With r²SCAN+rVV10, we obtain for the (011) facet of calcium thiogallate (CaGa2S4) (Cccm) a surface energy γ of 0.4 J/m^2.

Calculations on the SnInCuS4 (011) surface (Imma) with r²SCAN+rVV10 (remark: may be polar) yield a surface energy γ of 0.7 J/m^2.

Calculations on Rb2CuTaSe4 (Fddd) with DFT (r2SCAN) yield a density ρ of 4.81 g/cm^3, an energy above the lowest-energy combination of other phases of -11 meV/atom and a cohesive energy of 4.07 eV per atom.

With r²SCAN, intrinsic part, bands filled at 300 K, we obtain for AsTeSe3 (P21/m) a σ_SH (r2SCAN, spin ∥ spin current) of 110 ħ/e S/cm and an intrinsic spin Hall conductivity calculated with r²SCAN of 21 ħ/e S/cm.

With DFT (r2SCAN), we obtain for Sn3Ca7N2 (Cmmm) a net spin moment of 0.0 μB/atom.

Calculations on the Sc2Ge3 (011) surface (Immm) with DFT (r2SCAN) yield a surface energy γ of 0.8 J/m^2.

Calculations on the (10-14) surface of RbCd4As3 (R-3m) with r²SCAN+rVV10 yield a VBM depth below vacuum of 3.8 eV.

Calculations on Ru3PrB2 (P6/mmm) with DFT (r2SCAN) yield a cell volume per atom of 14 Å3/atom. When Ru3PrB2 (P6/mmm) is measured, the volume is 13.32 Å³/atom (diffraction).